DFT results

crystal & symmetry & system & method & remark & result & expt. \\
\hline
monoclinic ordered In$_{0.75}$Ga$_{0.25}$As$_{0.5}$Sb$_{0.5}$ & Pm & neutral indium vacancy (site 1 of 3), simulation box of 32 atoms & DFT (PBEsol) & - & mean outward displacement of first-shell atoms from the defect site -0.472 Å; maximum displacement of a host atom from its unrelaxed position 0.809 Å & - \\
orthorhombic BaSn & Cmcm & - & MACE-MPA-0 (machine-learned potential) & - & formation enthalpy -0.7 eV per atom & - \\
MgSiP2 & Pna21 & (010) surface, 12.1 Å film & HSE06@PBE & - & electron affinity χ 3.7 eV & - \\
monoclinic ordered Sn$_{0.5}$Ge$_{0.5}$ & Cm & phosphorus substituting for germanium (site 1 of 5), substitution level 1/15 & DFT (PBE) & doubtful: it includes the strain energy of another functional's geometry & substitution energy E$_{sub}$ 0.4 eV & - \\
RbKW2O6 & Fm-3m & - & LDA (VWN) & doubtful: it includes the strain energy of another functional's geometry & mixing energy relative to KWO$_3$ and RbWO$_3$ in the Pm$\bar{3}$m structure 2.055 meV atom⁻¹ & - \\
monoclinic ordered BeZn$_2$S$_{1.5}$Se$_{1.5}$ & Cm & - & PET-OMat-S (machine-learned potential) & - & compression modulus 67 GPa & - \\
chalcopyrite CuAlSe$_2$(1 1 0) surface & - & 7.9 Å thin film & DFT (PBEsol) & - & electron affinity χ 4.0 eV & - \\
monoclinic ordered BiSbSe$_{0.5}$S$_{1.5}$Te & Pm & nanosheet, number of layers: 1 & PBE+D3(BJ) & - & electron band mass 0.11 m_e & - \\
orthorhombic ordered NbAs$_{0.5}$P$_{0.5}$ & Imm2 & - & PET-OMAD-S (machine-learned potential) & - & frequency of the lowest Γ-point optical mode (negative values denote imaginary frequencies) 149.9 1/cm & - \\
hexagonal BaPt$_5$ & P6/mmm & - & DFT (PBE) & - & lattice constant a 5.602 Å; cell parameter along the c axis 4.357 Å; volumetric mass density 15.61 g/cc; nearest-neighbor distance averaged over all atoms 2.800 Å; mean separation ⟨d⟩ between barium and its 18 closest neighbors 3.444 Å & a = 5.51, c = 4.34 Å (quoted from Pearson's handbooks), density = 16.21 g/cm³ (CaCu5 type, X-ray density, X-ray powder diffraction) \\
monoclinic ordered Sn$_{0.5}$Ge$_{0.5}$Se$_2$ & P2/m & nanosheet, 4-layer stack & DFT-LDA & - & near-Fermi-level density of states (DOS, window half-width ≈ 0.2 eV) 0.143 states/eV per atom & - \\
orthorhombic ordered W$_{0.5}$Mo$_{0.5}$Te$_2$ & Pmn2$_1$ & nanosheet, 4-layer stack & r²SCAN+rVV10 & - & Fermi-level density of states 0.160 states/eV per atom & - \\
Zr$_2$CS MAX phase & P6$_3$/mmc & neutral zirconium vacancy, 32-atom host supercell, chemical potentials taken from the elemental phases & revPBE & doubtful: it includes the strain energy of another functional's geometry & formation energy 4.5 eV & - \\
InP & - & - & HSE06@PBE & - & calculated energy gap 1.1 eV & band gap = 1.3 eV (sphalerite) \\
orthorhombic PdNiGeSi & Pmn2$_1$ & - & PET-OMat-S (machine-learned potential) & - & compression modulus 136 GPa & - \\
Li2O & Fm-3m & (111) surface, 13.2 Å film & DFT (PBEsol) & - & valence band maximum below the vacuum level 4.0 eV & - \\